With r²SCAN, we obtain for B2 TiRu (space group Pm-3m) a formation energy from the elements of -0.83 eV/atom. Experiment gives it a formation enthalpy of -0.798 eV per atom (by calorimetry).

Calculations on copper(I) chromite (space group R-3m, No. 166) with vdW-DF-cx yield a formation energy from the elements of -1.50 eV/atom. As measured, it has a formation enthalpy of -670.8 kJ/mol (delafossite 3R, powder, 298 K, third-law analysis of literature emf data with measured heat capacity).